DFT results

Na$_2$SiO$_3$ (Cmc2$_1$) by revPBE => lattice constant a 10.743 Å, lattice constant b 6.234 Å, lattice constant c 4.945 Å [experiment: a = 10.43, b = 6.02, c = 4.81 Å (diffraction, on the paper's own axes)]
face-centered cubic Ag by r2SCAN+D3 => isotropic shear modulus 33.0 GPa, isotropic Young's modulus 90.4 GPa, isotropic Poisson's ratio 0.367, elastic constant C11 136 GPa, elastic constant C12 102 GPa, elastic constant C13 102 GPa [experiment: shear modulus = 30.3 GPa (293 K, isotropic aggregate), Young's modulus = 76 GPa (fcc), Poisson's ratio = 0.37 (fcc, annealed), C11 = 122 GPa (cubic, 298 K), C12 = 89.7 GPa (single crystal, 293 K, isothermal)]
α-CuN$_3$ by r2SCAN0 => electronic permittivity 3.80
rock-salt LiH by r2SCANh => electronic permittivity 3.79 [experiment: electronic permittivity = 3.6 (NaCl type, infrared reflectivity oscillator fit)]
KSb (P2$_1$/c) by HSE06+D3 => calculated least direct gap 1.36 eV [experiment: band gap = 0.9 eV]
tetragonal AgGaS$_2$ by HSE06 hybrid DFT => volume 21.8 Å³/atom [experiment: volume = 21.15 Å³/atom (diffraction)]
iridarsenite (IrAs$_2$), r2SCAN-optimized structure by an optimally tuned hybrid with spin-orbit coupling => calculated least direct gap 1.31 eV
layered perovskite Sr2RuO4 (I4/mmm) by revPBE+D3 => lattice constant a 3.857 Å, lattice constant c 12.807 Å [experiment: a = 3.86, c = 12.729 Å (100 K, diffraction)]
rock-salt AgF by HSEsol => lattice constant a 4.897 Å [experiment: a = 4.92 Å (rocksalt, 298 K)]
BaCoF4 (Cmc21) by r2SCAN+D4 => spin moment of Co 2.56 μB [experiment: ordered moment = 3.4 μB (for Co, 4.7 K)]
Bi$_2$Ge$_3$O$_9$ (P6$_3$/m) by r2SCAN0 => calculated least direct gap 5.84 eV
blue gold (AuIn$_2$) by revPBE => elastic constant C33 69.0 GPa, elastic constant C44 18.1 GPa, elastic constant C66 18.1 GPa
InAlP2 (I-42d) by GGA-PBE => lattice constant a 5.727 Å, lattice constant c 11.402 Å
CaMn$_2$O$_4$ marokite by vdW-DF2 => spin moment of Mn 3.06 μB [experiment: ordered moment = 3.6 μB (orthorhombic, for Mn, 4.2 K)]
GaCl3 (C2/m) by r2SCAN+rVV10 => volume 28.4 Å³/atom [experiment: volume = 29.31 Å³/atom (diffraction)]
chalcopyrite AgGaSe2 (I-42d) by DFT-LDA => bulk modulus 68 GPa [experiment: bulk modulus = 59.8 GPa (chalcopyrite)]
CsYTe$_3$O$_8$ (R$\bar{3}$) by vdW-DF-cx => volume 17.1 Å³/atom [experiment: volume = 17.48 Å³/atom (298 K, diffraction)]
Aurivillius-phase SrBi$_2$Nb$_2$O$_9$ (Cmc2$_1$) by vdW-DF2 => volume 15.0 Å³/atom [experiment: volume = 13.53 Å³/atom (diffraction)]
MAX-phase Ti$_2$GaN by rVV10 => lattice constant a 3.028 Å, lattice constant c 13.376 Å [experiment: a = 3.004 Å (hexagonal)]
epsilon-FeSi (P2$_1$3) by rev-vdW-DF2 => spin moment of Fe 0.00 μB
L12 TiRh$_3$ by r2SCANh => formation energy -0.75 eV/atom
Ba$_3$Ta$_2$Se$_9$ (P2$_1$/c) by HSE06 hybrid DFT => calculated least direct gap 1.91 eV [experiment: band gap = 1.6 eV (monoclinic Ba3TM2Se9 type, powder, 298 K, UV-vis diffuse reflectance)]
L12 CrPt$_3$ (Pm$\bar{3}$m) by r2SCAN meta-GGA => formation energy -0.34 eV/atom
hexagonal La$_2$O$_2$S by vdW-DF-cx => lattice constant a 4.025 Å, lattice constant c 6.890 Å [experiment: a = 4.051, c = 6.943 Å (hexagonal)]